compound; symmetry; system; theory; calculated Eg [eV]; experiment
CoNi4Si10; No. 71; +3% uniaxial strain along [001]; WC; 0.00; -
TaNb3Se8; P2/m; -1.5% uniaxial strain along [100]; GFN1-xTB (tight binding); 0.00; -
Ga3Al3NAs5; No. 25; +0.8% biaxial strain in the (001) plane; DFT (PBE); 0.51; -
In5P3As2; No. 119; -; PBEsol+D3(BJ); 0.34; In5P3As2 (alloy, F-43m): band gap = 0.93 eV (film, 4 K, photoluminescence)
LiAsF6; No. 148; +3% biaxial strain in the (10-10) plane; HSE06@PBE; 7.33; -
Sc2O3; No. 167; on the lattice of In2O3; HSE06 hybrid DFT; 5.66; unstrained Sc2O3 (cubic, Ia-3): band gap = 6.0 eV
CuCl2; -; 2D form, +1% biaxial strain in its plane; r2SCAN meta-GGA; 0.00; -
Cs2HfI6; Fm-3m; +3% biaxial strain in the (110) plane, other dimensions held; PBE0@PBE; 4.01; -
Br2Cl3F3; Cm; +2.25% biaxial strain in the (001) plane, other dimensions held; PBE+D3(BJ); 1.68; -
delafossite ScCuO2; No. 166; at 3 GPa; r2SCAN meta-GGA; 2.50; ScCuO2 (3-layer polytype, R-3m) at ambient pressure: optical gap = 3.88 eV (powder, UV-vis absorption spectra)
CrGaS2Cl2; -; sheet, on the lattice of CrGaS2Br2; r2SCAN meta-GGA; 0.94; -
Ca3ZrSn2O9; No. 65; -; DFT (PBE); 2.43; -
high quartz (SiO2); -; -; HSE06@PBE; 7.62; SiO2 (α-quartz, P3121): band gap = 8.9 eV
Zn2SSe; No. 156; -1.2% biaxial strain in the (0001) plane; HSE06@PBE; 2.56; -
Co3NiSi4; No. 4; +1.5% biaxial strain in the (100) plane; r2SCAN meta-GGA; 0.00; -
Mo2S3Te; No. 187; P3m1 order with 12% unlike pairs; WC; 0.00; -